{"formula": "ordered Hg0.4Zn0.6Se", "sg": "Cm", "case": "neutral Hg-on-Se antisite defect (site 2 of 3), 30-site supercell, all Δμ = 0 relative to the elemental phases", "xc": "GGA-PBEsol", "energy of formation [eV]": 2.2}
{"formula": "Cs2TlCl5", "sg": "I4mm", "case": "neutral vacant Cs site, 32-atom host supercell", "xc": "LDA", "total spin magnetic moment of the cell [μB]": 0.935, "largest local spin magnetic moment μ_spin [μB]": 0.068}
{"formula": "niobium disilicide (NbSi2)", "sg": "P3112", "case": "substitutional Ti impurity at the Nb site, substitution level 1/9", "xc": "GGA-PBEsol", "energy of substitution [eV]": -0.1}
{"formula": "Pt2Te(0001) slab", "sg": "P63/mmc", "case": "film thickness 17.4 Å", "xc": "r2SCAN+SOC", "calculated energy gap [eV]": 0.0}
{"formula": "Nb2FeGa3(10-10) slab", "sg": "P63/mmc", "case": "film thickness 4.4 Å", "xc": "SOGGA", "work function Φ [eV]": 4.0}
{"formula": "TeO3", "sg": "R-3c", "case": "Pt substituting for Te, 1 in 8", "xc": "r²SCAN", "calculated widest band gap in the vicinity of the Fermi level [eV]": 0.904, "calculated energy gap between occupied and unoccupied states [eV]": 0.000, "experimental value": "undoped TeO3 (R-3c): band gap = 3.1 eV (reanalysis of a published diffuse reflectance spectrum)"}
{"formula": "Ti4C2SbP", "sg": "P-6m2", "case": "neutral vacant P site, 32-site supercell, all Δμ = 0 relative to the elemental phases", "xc": "HSE06", "remark": "doubtful: it includes the strain energy of another functional's geometry", "energy of formation [eV]": 2.8}
{"formula": "Hf3NbC2Si2(11-20) slab", "sg": "P3m1", "case": "film thickness 4.8 Å", "xc": "HSE06", "work function Φ [eV]": 3.3}
{"formula": "Mg2Pd5PtB", "sg": "I4mm", "xc": "optB86b-vdW", "electronic density of states near the Fermi level (within about 0.4 eV) [states/eV per atom]": 0.516}
{"formula": "Mg3Au", "sg": "P31m", "case": "substitutional Ni impurity at the Au site, substitution level 1/18", "xc": "GGA-PBEsol", "length of lattice vector a [Å]": 8.034, "lattice parameter c [Å]": 8.443, "average nearest-neighbor distance at the 11-coordinate dopant site [Å]": 2.853, "change in average atomic volume [%]": -0.504}
{"formula": "Mn2Ge", "sg": "I4/mmm", "xc": "GGA-PBEsol", "length of lattice vector a [Å]": 3.516, "lattice parameter c [Å]": 12.29}
{"formula": "PdSn2", "sg": "Fm-3m", "case": "neutral Pd vacancy, 24-atom cell, Sn-rich", "xc": "r²SCAN", "energy of formation [eV]": 0.6}
{"formula": "AlGeO3", "sg": "P-31m", "xc": "LDA", "calculated energy gap [eV]": 3.3}
{"formula": "zincblende beryllium monosulfide", "case": "substitutional Ge impurity at the S site, substitution level 1/27", "xc": "r2SCAN+rVV10", "total spin magnetic moment of the cell [μB]": 2, "largest local spin magnetic moment μ_spin [μB]": 0.460}
{"formula": "Sr2Ca2FePtO8", "sg": "Amm2", "xc": "GGA-PBEsol", "cell volume per atom [Å³/atom]": 13}
{"formula": "Cu3NbS3Se", "sg": "R3m", "case": "substitutional As impurity at the Se site, substitution level 1/4", "xc": "PET-OMAD-S (machine-learned potential)", "energy of substitution [eV]": 1.4}
{"formula": "ScNiSn", "sg": "P-62m", "xc": "r²SCAN", "length of lattice vector a [Å]": 7.141, "lattice parameter c [Å]": 3.580, "density [g/cc]": 7.006, "mean distance to the closest neighbouring atom [Å]": 2.694, "smallest interatomic separation [Å]": 2.620, "experimental value": "a = 7.202, c = 3.533 Å"}
{"formula": "MnPt2Zn8", "sg": "Immm", "case": "(010) surface, 3.5 Å film", "xc": "r²SCAN", "remark": "not the ground state", "electronic density of states near the Fermi level (within about 0.2 eV) [states/eV per atom]": 0.504, "largest local spin magnetic moment μ_spin [μB]": 4.412}
{"formula": "Pd4Zn2SnGe", "sg": "P4/mmm", "case": "neutral vacant Zn site (8-fold site), 32-site supercell, all Δμ = 0 relative to the elemental phases", "xc": "r2SCAN+D3(BJ)", "remark": "doubtful: it includes the strain energy of another functional's geometry", "energy of formation [eV]": 0.9}
{"formula": "Co6Zn2CdSi3", "sg": "Cmmm", "xc": "r²SCAN", "electronic density of states near the Fermi level (within about 0.4 eV) [states/eV per atom]": 0.510, "isotropic shear modulus μ (Hill approximation) [GPa]": 98.73, "E_Hill [GPa]": 253.1, "E_mix (ref. Co2ZnSi and Co2CdSi, both P4/mmm) [meV/atom]": 19.98, "νH": 0.282, "polycrystalline longitudinal elastic wave velocity vl [km s⁻¹]": 6.264}
{"formula": "Ga5AlN6", "sg": "C222", "case": "neutral interstitial N, 24-site supercell, all Δμ = 0 relative to the elemental phases", "xc": "HSE06", "remark": "doubtful: it includes the strain energy of another functional's geometry", "energy of formation [eV]": 5.0}
{"formula": "In5GaSb6(100) slab", "sg": "C2", "case": "film thickness 6.8 Å", "xc": "GGA-PBEsol", "ionisation energy [eV]": 4.7}
{"formula": "Cs3RbCd2Pb2", "sg": "Pm", "case": "neutral vacant Cs site (site 3 of 3), 32-site supercell, all Δμ = 0 relative to the elemental phases", "xc": "GGA-PBEsol", "energy of formation [eV]": 1.1}
{"formula": "BaPdAgSb2", "sg": "Cmme", "case": "substitutional Bi impurity at the Sb site (4-fold site), substitution level 1/12", "xc": "PET-MAD-S 1.6 (machine-learned potential)", "energy of substitution [eV]": 0.3}